Simulation summary

BaCaCdSb₂ (Cmc2₁) | PET-MAD-S 1.6 (machine-learned potential) | minimum optical phonon frequency ω_min at the Γ point (imaginary modes negative): 52.52 cm⁻¹ | lattice thermal conductivity at 300 K, averaged over x, y and z: 1.482 W/mK | direction-averaged lattice contribution to the thermal conductivity at 300 K with every element isotopically pure: 1.492 W/mK
Ag₃PdNi (P2/m), at 8 GPa | r2SCAN (remark: doubtful) | cell volume per atom: 14.6 Å3/atom
plumbic chloride (I4̄2m), at 3 GPa | sX-LDA | calculated E_gap: 2.23 eV
Zr₂PdAl₃ (R3̄m), +3% uniaxial strain along [1-100], other dimensions held | optB88-vdW | density of states N(E) averaged over approximately E_F ± 0.2 eV: 1.047 states/eV per atom | elastic strain energy: 10.01 meV atom⁻¹ | uniaxial stress (tension positive): 5.822 GPa
Mg₃ZnS₂Te₂ (Pmm2) | PBEsol | cell volume per atom: 26.4 Å3/atom
Hf2TiTe6 (P-3m1) | PBEsol+DMFT | largest persistent d-electron local moment in the paramagnet: 0.116 μ_B | max. d-shell μ_inst: 1.519 μ_B | quasiparticle mass renormalisation: 1.089
BaSrCu₄O₆ (C2/m) | HSE06 (remark: doubtful: differences from other cells or methods may come from unequal k-meshes, smearings or other settings) | highest phonon frequency at q = 0 for the cell used in the calculation: 611.5 cm⁻¹
Hf2Pd (I4/mmm) | r2SCAN | density of states N(E) averaged over approximately E_F ± 0.2 eV: 0.601 states/eV per atom | average electron speed at the Fermi level: 4.898 10⁵ m/s
chalcopyrite magnesium silicon arsenide, +1.6% biaxial strain in the (100) plane | HSE06 | calculated E_gap: 1.94 eV; vs experiment: unstrained MgSiAs2 (I-42d): band gap 1.83 eV
ZrSnGe2O8 (Imm2) | HSE06 | calculated E_gap: 3.47 eV
TiRhCu (C2/c), +4.5% biaxial strain in the (010) plane, other dimensions held | PBEsol | minimum optical phonon frequency ω_min at the Γ point (imaginary modes negative): 36.76 cm⁻¹
rhombohedral aluminium carbide, -0.5% uniaxial strain along [1-100] | HSE06 | calculated E_gap: 2.12 eV; vs experiment: unstrained Al4C3 (R-3m): band gap 2.0 eV (approximate value)
Mo₃STe₅ (P3m1) | HSE06 | density of states N(E) averaged over approximately E_F ± 0.2 eV: 0.260 states/eV per atom
SrMgZnGa₂ (I4̄m2), at 4 GPa | r2SCAN | lattice parameter a: 4.298 Å | c-axis lattice parameter: 11.08 Å | crystal density: 5.141 g/cm³ | average nearest-neighbor distance: 2.703 Å | minimum first-shell distance around Sr: 3.282 Å | distance from Sr to its farthest first-shell neighbor: 3.506 Å
Al5P2AsSb2 (R3m) | MGGAC | effective mass of electrons: 0.36 m₀
In₃Al₂P₂As₃ (R3m) | HSE06 | calculated minimum direct energy gap: 1.383 eV | hole effective mass (harmonic mean over directions): 0.197 m₀
HfZrCoNi (Amm2) | SevenNet-0 (machine-learned potential) | cell volume per atom: 16.3 Å3/atom
ScPdNi4 (F-43m), +3% uniaxial strain along [110] | PBEsol | cell volume per atom: 12.6 Å3/atom
FeRhF₆ (R3̄) | r2SCAN | heat of formation: -2.20 eV atom⁻¹
NaCaLuH₆ (P6̄), -1.5% biaxial strain in the (0001) plane | r²SCAN+SOC | cell volume per atom: 10.5 Å3/atom
Ti2ZrMoN4 (P-6m2) | PET-OMAD-S (machine-learned potential) | C44: 126.4 GPa | ν_VRH: 0.272 | longitudinal wave speed c_L in a polycrystal: 8.164 km/s | S-wave velocity of the polycrystalline material: 4.566 km/s | Debye temperature from elastic wave velocities: 697.8 K
Ca₄LaYN₄ (P2/m) | r2SCAN | average distance from La to its 6 nearest neighbors: 2.585 Å | average distance from Y to its 6 nearest neighbors: 2.518 Å
BaMgF₂ (R3̄m) | HSE06 | density of states N(E) averaged over approximately E_F ± 0.2 eV: 0.094 states/eV per atom
Cu2ZnY2Se5 (Cm), on the lattice of Cu2ZnIn2Se5 | MACE-MPA-0 (machine-learned potential) | minimum optical phonon frequency ω_min at the Γ point (imaginary modes negative): 27.73 cm⁻¹